Computed values

Calculations on tantalum phosphide (space group I4_1md, No. 109) with LDA yield a volume of 15.3 A^3/atom.
Calculations on Ti3W3Al2C4 (space group P-3m1, No. 164) with r2SCAN+SOC yield a density of states N(E) averaged over approximately E_F ± 0.4 eV of 0.327 states/eV per atom.
Calculations on ordered CoGe0.25Si0.75 (space group R3, No. 146) (under an applied pressure of 5 GPa) with GGA-PBE yield a volume of 11.0 A^3/atom.
Calculations on a two-dimensional (2D) nanosheet of ordered Sn0.5Ge0.5Se (both in-plane lattice constants changed by +3.6%) with GLLB-SC yield a computed minimum vertical band gap of 2.275 eV.
With PET-MAD-S 1.6+D3(BJ) (machine-learned potential), we obtain for berndtite (tin disulfide) (space group P-3m1, No. 164) (sheared by +4.5% between the [11-20] and [1-100] axes) a strain energy of 6.335 meV atom⁻¹ and a tangential stress of 1.969 GPa.
With GLLB-SC, we obtain for ordered W0.5Mo0.5Se2 (space group P-6m2, No. 187) (under biaxial strain of +2.4% in the (0001) plane, other dimensions fixed) a hole eff. mass (directional harmonic avg.) of 0.828 m_e.
Calculations on CdCu3S4 (space group P3m1, No. 156) with PET-OMat-S (machine-learned potential) yield a c44 of 9.89 GPa.
With PET-OMat-S (machine-learned potential), we obtain for CuCoAl2 (space group P4/mmm) a formation enthalpy of -0.39 eV/atom.
Calculations on nevskite (BiSe) (space group P-3m1) (-0.8% biaxial strain in the (0001) plane) with PET-MAD-S 1.6+D3(BJ) (machine-learned potential) yield a volume of 29.9 A^3/atom. In experiments on unstrained BiSe (Fm-3m), the volume is 26.87 Å³/atom (diffraction).
Calculations on HfTiO4 (space group P21/m) with HSEsol yield a computed minimum vertical band gap of 5.023 eV.
Calculations on Fe2CoNiB2 (space group Fmm2, No. 42) with GGA-PBE yield a magnetic moment per atom of 0.68 μ_B/atom.
With MS2, we obtain for PtGe (space group P63/mmc) (remark: doubtful: it includes the strain energy of another functional's geometry) a formation enthalpy of -0.43 eV/atom. Experimentally, PtGe (Pnma) has a formation enthalpy of -90.79 kJ/mol, or -0.4705 eV/atom (direct synthesis calorimetry).
Calculations on ordered Sn1.5Si0.5C (space group P3m1, No. 156) with MACE-MPA-0 (machine-learned potential) yield a formation enthalpy of 0.42 eV/atom.
Calculations on TaMoS2Se2 (space group P3m1, No. 156) with LDA+SOC yield a DOS(E_F) of 0.446 states/eV per atom.
With GGA-PBE, we obtain for a two-dimensional (2D) nanosheet of ordered Hf0.5Zr0.25Ti0.25NBr (both in-plane lattice constants changed by +2.25%) (remark: doubtful) an E_vac − E_VBM of 6.51 eV.
Calculations on 1T-platinum ditelluride with LDA (remark: doubtful) yield an average v_F of 5.480 10⁵ m/s.
With GGA-PBE, we obtain for ilmenite-type potassium metaantimonate a unit-cell edge length a of 5.480 Å, a unit-cell parameter c of 18.59 Å, a volumetric mass density of 4.304 g/cm3, a mean nearest-neighbor separation of 2.146 Å, a minimum first-shell coordination distance d_min of Sb of 2.029 Å and a longest Sb bond length in the first coordination shell of 2.048 Å. Experimentally, it has a = 5.361, c = 18.211 Å (diffraction).
With PET-OMAD-S (machine-learned potential), we obtain for ordered Hf0.25Ti0.75Si (space group Pm, No. 6) (Pm ordering, 30% unlike pairs) a volume of 15.1 A^3/atom.
Calculations on Sr2InVO6 (space group Fm-3m) with LDA yield a volume of 12.3 A^3/atom.
Calculations on Ge5S3Se7 (space group Cm) with PBE+D3(BJ) yield a ⟨d_NN⟩ (Ge site, 6-fold coordination) of 2.524 Å.
With GGA-PBE, we obtain for Pb3C2Ge (space group P3m1, No. 156) (+4.5% [0001] uniaxial strain, lateral dimensions fixed) a density of states N(E) averaged over approximately E_F ± 0.2 eV of 0.295 states/eV per atom, a strain energy of 13.18 meV atom⁻¹ and a uniaxial normal stress (compression negative) of 3.446 GPa.
Calculations on Nb2RuFe (space group P4/mmm, No. 123) with RPBE yield a density of states N(E) averaged over approximately E_F ± 0.2 eV of 0.805 states/eV per atom, an average v_F of 3.297 10⁵ m/s, a spin polarisation of the electronic states near the Fermi level of 31.51 % and a largest atomic spin magnetic moment of 1.647 Bohr magnetons.
Calculations on SnGeSi10 (space group Cm, No. 8) (-1.2% biaxial strain parallel to (001)) with GGA-PBEsol yield a longest Si bond length in the first coordination shell of 2.533 Å and a perpendicular strain ε_⊥ along the (001) normal of 0.657 %.
With LDA, we obtain for wurtzite GaP (space group P63mc) a volume of 19.7 A^3/atom. In the lab, GaP (F-43m) shows a volume of 20.24 Å³/atom (diffraction).
Calculations on Mn4Co4CN (space group P4/mmm, No. 123) with GGA-PBEsol yield a volume of 10.2 A^3/atom.
With MACE-MPA-0 (machine-learned potential), we obtain for Fe2CoPd (space group Pmmm, No. 47) (remark: without LO-TO splitting) a top zone-centre optical mode of 211 cm^-1.
Calculations on ordered ZnS0.5Se0.5 (space group Cm, No. 8) with PET-OMAD-S (machine-learned potential) yield a formation enthalpy of -0.74 eV/atom.
Calculations on Ga3P2As (space group P3m1) (on the lattice of In3P2As) with LDA (remark: doubtful) yield a c44 of 32.98 GPa, a polycrystalline Poisson's ratio ν (Hill average) of 0.002, a longitudinal sound velocity v_l (polycrystalline) of 4.280 km/s, a shear sound speed (polycrystalline) of 3.024 km/s and a Debye temperature Θ_D from the average sound velocity of 330.4 K.
Calculations on TaNbO5 (space group P2_1/m, No. 11) with GGA-PBEsol yield a total energy with respect to the P2/m-ordered phase of 0.334 meV atom⁻¹.
With PBE+D3(BJ), we obtain for ordered W0.5Mo0.5S0.25Se1.75 (space group Pm, No. 6) (+1.5% biaxial strain parallel to (001)) (remark: doubtful) an electron effective mass m* of 0.54 m_e.
Calculations on Cd3HgS2Se2 (space group Pm) with GGA-PBE yield a computed minimum vertical band gap of 0.247 eV.
Calculations on BeZnTe2 (space group P-4m2, No. 115) with GGA-PBEsol yield a volume of 24.9 A^3/atom.